According to DFT (PBE), BiSb(010) surface in P2₁/m (4.5 Å thick film) has an E_vac − E_VBM of 4.23 eV.
According to DFT (LDA), a 2D form of InS in P6₃/mmc (N = 4 layers) has an E_vac − E_VBM of 6.09 eV.
At the PBE+D3 level, Al₃PAs₂(100) surface in I4̄m2 (9.9 Å thick film) shows an E_vac − E_VBM of 5.40 eV.
At the DFT (r2SCAN) level, the (100) surface of SrHfO3 in Pnma (8.7 Å film) shows an E_vac − E_VBM of 6.04 eV.
According to DFT (r2SCAN), CdZn₂S₂Se(100) surface in I4̄m2 (7.9 Å thick film) has an E_vac − E_VBM of 6.09 eV.
At the HSE06@PBE level, a sheet of SnPbO2 in P4/nmm (2 layers) shows an E_vac − E_VBM of 5.90 eV.
At the DFT (LDA) level, InGaPSb(112̄0) surface in R3m (6.4 Å thick film) shows an E_vac − E_VBM of 5.02 eV.
At the DFT (PBEsol) level, GaPO₄(100) surface in I4̄ (9.9 Å thick film) shows an E_vac − E_VBM of 8.52 eV.
According to PW91, the (11-20) surface of CdZnS2 in R3m (5.9 Å film) has an E_vac − E_VBM of 5.87 eV.
According to DFT (PBE), SnSiO₄(100) surface in P4̄2₁m (4.5 Å thick film) has an E_vac − E_VBM of 7.77 eV.
At the DFT (r2SCAN) level, chalcopyrite AgGaS₂(110) surface in I4̄2d (10.2 Å thick film) shows an E_vac − E_VBM of 6.19 eV.
At the DFT (PBEsol) level, a 2D form of CdTeMoO₆ in P4̄2₁m (N = 2 layers) shows an E_vac − E_VBM of 7.88 eV.
According to DFT (PBE), the (11-20) surface of CsSbF6 in R-3 (3.8 Å film) has an E_vac − E_VBM of 9.26 eV.
At the DFT (r2SCAN) level, In₃Al₂P₂As₃(010) surface in Cm (8.3 Å thick film) shows an E_vac − E_VBM of 5.53 eV.
At the DFT (PBEsol) level, PbSnSTe(112̄0) surface in R3m (8.6 Å thick film) shows an E_vac − E_VBM of 4.53 eV.
At the HSE06@PBE level, the (001) surface of rock-salt CaSe in Fm-3m (11.8 Å film) shows an E_vac − E_VBM of 5.37 eV.
According to DFT (r2SCAN), a 2D form of HfSSe in P3m1 (1L) (remark: doubtful) has an E_vac − E_VBM of 6.08 eV.
According to HSE06@PBE, GaAlSb₂(112̄0) surface in P3m1 (6.5 Å thick film) has an E_vac − E_VBM of 5.27 eV.
According to PBE0@PBE, a 2D form of Mo₂SeS₂Te (remark: doubtful) has an E_vac − E_VBM of 5.60 eV.
According to HSE06@PBE, a (100) film of Mg4ZnO5 (about 9 Å thick ({211} on the underlying cubic axes), with Sn for the outermost Mg) has an E_vac − E_VBM of 6.59 eV.
According to DFT (PBE), a neutral V_S center (next to 2 Sn and 1 Zr) in a sheet of ZrSn₂S₆ (supercell of 27 atoms) (remark: doubtful) has an E_vac − E_VBM of 6.04 eV.
At the DFT (PBE) level, Na₃Li₃Bi₂(112̄0) surface in P6̄m2 (7.8 Å thick film) shows an E_vac − E_VBM of 3.66 eV.
At the r2SCAN+rVV10 level, a sheet of SnPtS2Se2 in Pm (1 layer) (remark: doubtful) shows an E_vac − E_VBM of 5.72 eV.
According to DFT (LDA), a 2D form of α-GeSe (N = 3 layers) has an E_vac − E_VBM of 4.47 eV. Experiment gives GeSe (orthorhombic (GeS-type, Pnma)) an ionisation energy of 5.47 eV (photoemission).